Simulation summary

HSE06 gives Lu2Si2O7 (space group C2/m) a theoretical bandgap of 6.49 eV. Experiment gives Lu2Si2O7 (C2/m) an optical gap of 7.15 eV (10 K, exciton peak in synchrotron VUV luminescence excitation).